Measurements on YSb (Fm-3m) at ambient pressure find a volume of 29.28 Å³/atom (diffraction). At the LAK level, rock-salt YSb in Fm-3m (at 4 GPa) shows an atomic volume of 29 A^3/atom.
Experimentally, unstrained Se (P3121) has a volume of 26.10 Å³/atom (diffraction). At the r²SCAN+D3(BJ) level, trigonal Se in P3221 (+1% biaxial strain in the (0001) plane) shows an atomic volume of 27 A^3/atom.
At the PBE level, InGaS₃ in R3c (ε_biax = +0.8% in the (0001) plane) shows an atomic volume of 21 A^3/atom.
At the GFN1-xTB (tight binding) level, WMoS₄ in P-6m2 (remark: doubtful: it relaxed to a cell whose proportions differ from the given one's by over 8%) shows an atomic volume of 17 A^3/atom.